Simulation summary

We ran r2SCANh on TlInS2-III [P63/mmc] and found that its volume is 24.1 Å³ per atom. When it is measured, the volume is 23.43 Å³/atom (diffraction).

We ran r2SCAN on Ca1 O6 Te1 Zr1 [P312] and found that its volume is 13.7 Å³ per atom.

When Al3 Cs2 F13 Tl2 [P4mm] is calculated with r2SCAN, the volume is 15.3 Å³ per atom.

When Fe1 Mn3 O4 [P222] is calculated with r2SCAN+U, the volume is 13.0 Å³ per atom.

When Ge1 Sr1 [Pnma] is calculated with r2SCAN, the volume is 28.6 Å³ per atom. Experimentally, Ge1 Sr1 (Cmcm) has a volume of 28.46 Å³/atom (diffraction).

When K1 Te6 Zr3 [R-3] is calculated with r2SCAN+rVV10, the volume is 36.3 Å³ per atom.

We ran PBE on Be1 F4 Rb2 [Fd-3m] and found that its volume is 17.4 Å³ per atom. As measured, Be1 F4 Rb2 (Pnma) has a volume of 16.21 Å³/atom (diffraction).

When Ba1 S1 Se1 [P4/mbm] is calculated with r2SCAN, the volume is 29.7 Å³ per atom.